Calculated properties

Within DFT (r2SCAN), hexagonal SnCs2Ge3O9 (P6_3/m, No. 176) is found to have a κph,a (300 K, r2SCAN BTE) of 1.65 W/(m K), a BTE-calculated b-direction phonon thermal conductivity κph at 300 K in r2SCAN of 1.65 W/(m K), a phonon thermal conductivity along the c axis at 300 K from r2SCAN Boltzmann transport calculations of 2.36 W/(m K), a mean free path above which phonons carry half of the heat at 300 K (Boltzmann transport, r²SCAN) of 26.2 nm, a direction-averaged phonon thermal conductivity of the isotopically pure crystal at 300 K from the Boltzmann transport equation with r2SCAN of 1.90 W/(m K) and a proportion of heat-carrying phonon scattering due to four-phonon interactions in an r2SCAN BTE calculation at 300 K of 18.0 %.
Within DFT (r2SCAN), rhombohedral IrY3O6 (R-3, No. 148) is found to have a κph,a (300 K, r2SCAN BTE) of 9.50 W/(m K), a BTE-calculated b-direction phonon thermal conductivity κph at 300 K in r2SCAN of 9.50 W/(m K), a phonon thermal conductivity along the c axis at 300 K from r2SCAN Boltzmann transport calculations of 6.56 W/(m K), a mean free path above which phonons carry half of the heat at 300 K (Boltzmann transport, r²SCAN) of 67.1 nm, a direction-averaged phonon thermal conductivity of the isotopically pure crystal at 300 K from the Boltzmann transport equation with r2SCAN of 8.53 W/(m K) and a proportion of heat-carrying phonon scattering due to four-phonon interactions in an r2SCAN BTE calculation at 300 K of 4.0 %.
chalcopyrite BeGeAs2 was studied in DFT (r2SCAN), where its κph,a (300 K, r2SCAN BTE) equals 46.39 W/(m K), its BTE-calculated b-direction phonon thermal conductivity κph at 300 K in r2SCAN equals 46.39 W/(m K), its phonon thermal conductivity along the c axis at 300 K from r2SCAN Boltzmann transport calculations equals 45.22 W/(m K), its mean free path above which phonons carry half of the heat at 300 K (Boltzmann transport, r²SCAN) equals 332.0 nm, its direction-averaged phonon thermal conductivity of the isotopically pure crystal at 300 K from the Boltzmann transport equation with r2SCAN equals 48.74 W/(m K) and its 4-phonon to total scattering rate ratio τ_4ph⁻¹/τ_tot⁻¹ for heat-carrying modes at 300 K (r2SCAN) equals 6.09 %.
cubic Au3La3Sb4 (I-43d, No. 220) was studied in r²SCAN+rVV10, where its κph,a (300 K, r2SCAN BTE) equals 1.60 W/(m K), its BTE-calculated b-direction phonon thermal conductivity κph at 300 K in r2SCAN equals 1.60 W/(m K), its phonon thermal conductivity along the c axis at 300 K from r2SCAN Boltzmann transport calculations equals 1.60 W/(m K), its mean free path above which phonons carry half of the heat at 300 K (Boltzmann transport, r²SCAN) equals 52.7 nm, its direction-averaged phonon thermal conductivity of the isotopically pure crystal at 300 K from the Boltzmann transport equation with r2SCAN equals 1.75 W/(m K) and its proportion of heat-carrying phonon scattering due to four-phonon interactions in an r2SCAN BTE calculation at 300 K equals 4.2 %.
ZnGaON (Pmc21) was studied in DFT (r2SCAN), where its κph,a (300 K, r2SCAN BTE) equals 43.23 W/(m K), its BTE-calculated b-direction phonon thermal conductivity κph at 300 K in r2SCAN equals 32.28 W/(m K), its phonon thermal conductivity along the c axis at 300 K from r2SCAN Boltzmann transport calculations equals 39.21 W/(m K), its mean free path above which phonons carry half of the heat at 300 K (Boltzmann transport, r²SCAN) equals 218.8 nm, its direction-averaged phonon thermal conductivity of the isotopically pure crystal at 300 K from the Boltzmann transport equation with r2SCAN equals 39.95 W/(m K) and its proportion of heat-carrying phonon scattering due to four-phonon interactions in an r2SCAN BTE calculation at 300 K equals 6.9 %.
monoclinic ordered Cd0.5Zn0.5Te0.75S0.25 (C2, No. 5) was studied in r²SCAN+rVV10, where its κph,a (300 K, r2SCAN BTE) equals 4.48 W/(m K), its BTE-calculated b-direction phonon thermal conductivity κph at 300 K in r2SCAN equals 4.70 W/(m K), its phonon thermal conductivity along the c axis at 300 K from r2SCAN Boltzmann transport calculations equals 4.83 W/(m K), its mean free path above which phonons carry half of the heat at 300 K (Boltzmann transport, r²SCAN) equals 111.5 nm, its direction-averaged phonon thermal conductivity of the isotopically pure crystal at 300 K from the Boltzmann transport equation with r2SCAN equals 4.78 W/(m K) and its proportion of heat-carrying phonon scattering due to four-phonon interactions in an r2SCAN BTE calculation at 300 K equals 20.0 %.
K2ThTe3 (C2/m) was studied in DFT (r2SCAN), where its κph,a (300 K, r2SCAN BTE) equals 1.38 W/(m K), its BTE-calculated b-direction phonon thermal conductivity κph at 300 K in r2SCAN equals 1.09 W/(m K), its phonon thermal conductivity along the c axis at 300 K from r2SCAN Boltzmann transport calculations equals 0.78 W/(m K), its mean free path above which phonons carry half of the heat at 300 K (Boltzmann transport, r²SCAN) equals 18.5 nm, its direction-averaged phonon thermal conductivity of the isotopically pure crystal at 300 K from the Boltzmann transport equation with r2SCAN equals 1.06 W/(m K) and its proportion of heat-carrying phonon scattering due to four-phonon interactions in an r2SCAN BTE calculation at 300 K equals 10.7 %.
trigonal GaLaGeH (P3m1, No. 156) was studied in r²SCAN+rVV10 (remark: without scattering by electrons; metallic, and in good metals electrons carry most of the heat; the lattice part leaves out scattering by electrons, so may be too high), where its κph,a (300 K, r2SCAN BTE) equals 3.41 W/(m K), its BTE-calculated b-direction phonon thermal conductivity κph at 300 K in r2SCAN equals 3.41 W/(m K), its phonon thermal conductivity along the c axis at 300 K from r2SCAN Boltzmann transport calculations equals 2.12 W/(m K), its direction-averaged phonon thermal conductivity of the isotopically pure crystal at 300 K from the Boltzmann transport equation with r2SCAN equals 3.00 W/(m K) and its maximum directional lattice thermal conductivity at 300 K from the Boltzmann transport equation with r2SCAN equals 3.41 W/(m K).
When MgZn2Se3 (alloy, P63mc) is measured, the thermal conductivity is 2.287 W/(m K) (295 K, photopyroelectric calorimetry). MgZn2Se3 (Cc) was studied in DFT (r2SCAN), where its κph,a (300 K, r2SCAN BTE) equals 11.98 W/(m K), its BTE-calculated b-direction phonon thermal conductivity κph at 300 K in r2SCAN equals 10.70 W/(m K), its phonon thermal conductivity along the c axis at 300 K from r2SCAN Boltzmann transport calculations equals 11.92 W/(m K), its mean free path above which phonons carry half of the heat at 300 K (Boltzmann transport, r²SCAN) equals 155.6 nm, its direction-averaged phonon thermal conductivity of the isotopically pure crystal at 300 K from the Boltzmann transport equation with r2SCAN equals 11.88 W/(m K) and its proportion of heat-carrying phonon scattering due to four-phonon interactions in an r2SCAN BTE calculation at 300 K equals 14.0 %.
Within DFT (r2SCAN), tetragonal SnGaCuSe4 (I-4, No. 82) is found to have a κph,a (300 K, r2SCAN BTE) of 4.95 W/(m K), a BTE-calculated b-direction phonon thermal conductivity κph at 300 K in r2SCAN of 4.95 W/(m K), a phonon thermal conductivity along the c axis at 300 K from r2SCAN Boltzmann transport calculations of 6.07 W/(m K), a mean free path above which phonons carry half of the heat at 300 K (Boltzmann transport, r²SCAN) of 89.7 nm, a direction-averaged phonon thermal conductivity of the isotopically pure crystal at 300 K from the Boltzmann transport equation with r2SCAN of 5.43 W/(m K) and a proportion of heat-carrying phonon scattering due to four-phonon interactions in an r2SCAN BTE calculation at 300 K of 10.5 %.
tetragonal BeCdS2 (I-42d, No. 122) was studied in DFT (r2SCAN), where its κph,a (300 K, r2SCAN BTE) equals 9.90 W/(m K), its BTE-calculated b-direction phonon thermal conductivity κph at 300 K in r2SCAN equals 9.90 W/(m K), its phonon thermal conductivity along the c axis at 300 K from r2SCAN Boltzmann transport calculations equals 7.31 W/(m K), its mean free path above which phonons carry half of the heat at 300 K (Boltzmann transport, r²SCAN) equals 207.2 nm, its direction-averaged phonon thermal conductivity of the isotopically pure crystal at 300 K from the Boltzmann transport equation with r2SCAN equals 9.30 W/(m K) and its proportion of heat-carrying phonon scattering due to four-phonon interactions in an r2SCAN BTE calculation at 300 K equals 8.5 %.
tetragonal InKTe2 (I4/mcm, No. 140) was studied in r²SCAN+rVV10, where its κph,a (300 K, r2SCAN BTE) equals 1.10 W/(m K), its BTE-calculated b-direction phonon thermal conductivity κph at 300 K in r2SCAN equals 1.10 W/(m K), its phonon thermal conductivity along the c axis at 300 K from r2SCAN Boltzmann transport calculations equals 3.10 W/(m K), its mean free path above which phonons carry half of the heat at 300 K (Boltzmann transport, r²SCAN) equals 22.5 nm, its direction-averaged phonon thermal conductivity of the isotopically pure crystal at 300 K from the Boltzmann transport equation with r2SCAN equals 1.78 W/(m K) and its proportion of heat-carrying phonon scattering due to four-phonon interactions in an r2SCAN BTE calculation at 300 K equals 13.0 %.
trigonal ordered Mg0.5Zn0.5Se0.5S0.5 (P3m1, No. 156) was studied in DFT (r2SCAN), where its κph,a (300 K, r2SCAN BTE) equals 18.86 W/(m K), its BTE-calculated b-direction phonon thermal conductivity κph at 300 K in r2SCAN equals 18.86 W/(m K), its phonon thermal conductivity along the c axis at 300 K from r2SCAN Boltzmann transport calculations equals 13.62 W/(m K), its mean free path above which phonons carry half of the heat at 300 K (Boltzmann transport, r²SCAN) equals 107.5 nm, its direction-averaged phonon thermal conductivity of the isotopically pure crystal at 300 K from the Boltzmann transport equation with r2SCAN equals 17.98 W/(m K) and its proportion of heat-carrying phonon scattering due to four-phonon interactions in an r2SCAN BTE calculation at 300 K equals 13.4 %.
When ZrSe3 (P21/m) is measured, the thermal conductivity is 5.4 W/(m K) (polycrystal, 82% dense, 300 K, PPMS). monoclinic zirconium triselenide (P2_1/m, No. 11) was studied in r²SCAN+rVV10, where its κph,a (300 K, r2SCAN BTE) equals 4.59 W/(m K), its BTE-calculated b-direction phonon thermal conductivity κph at 300 K in r2SCAN equals 7.98 W/(m K), its phonon thermal conductivity along the c axis at 300 K from r2SCAN Boltzmann transport calculations equals 0.99 W/(m K), its mean free path above which phonons carry half of the heat at 300 K (Boltzmann transport, r²SCAN) equals 33.5 nm, its direction-averaged phonon thermal conductivity of the isotopically pure crystal at 300 K from the Boltzmann transport equation with r2SCAN equals 4.58 W/(m K) and its proportion of heat-carrying phonon scattering due to four-phonon interactions in an r2SCAN BTE calculation at 300 K equals 12.2 %.
hexagonal indium(II) sulfide (P6_3/mmc, No. 194) was studied in r²SCAN+rVV10, where its κph,a (300 K, r2SCAN BTE) equals 15.64 W/(m K), its BTE-calculated b-direction phonon thermal conductivity κph at 300 K in r2SCAN equals 15.64 W/(m K), its phonon thermal conductivity along the c axis at 300 K from r2SCAN Boltzmann transport calculations equals 2.20 W/(m K), its mean free path above which phonons carry half of the heat at 300 K (Boltzmann transport, r²SCAN) equals 80.2 nm, its direction-averaged phonon thermal conductivity of the isotopically pure crystal at 300 K from the Boltzmann transport equation with r2SCAN equals 11.25 W/(m K) and its proportion of heat-carrying phonon scattering due to four-phonon interactions in an r2SCAN BTE calculation at 300 K equals 15.6 %.
orthorhombic strontium scandate (Cmcm, No. 63) was studied in DFT (r2SCAN), where its κph,a (300 K, r2SCAN BTE) equals 11.31 W/(m K), its BTE-calculated b-direction phonon thermal conductivity κph at 300 K in r2SCAN equals 6.94 W/(m K), its phonon thermal conductivity along the c axis at 300 K from r2SCAN Boltzmann transport calculations equals 7.86 W/(m K), its mean free path above which phonons carry half of the heat at 300 K (Boltzmann transport, r²SCAN) equals 32.5 nm, its direction-averaged phonon thermal conductivity of the isotopically pure crystal at 300 K from the Boltzmann transport equation with r2SCAN equals 8.72 W/(m K) and its proportion of heat-carrying phonon scattering due to four-phonon interactions in an r2SCAN BTE calculation at 300 K equals 5.8 %.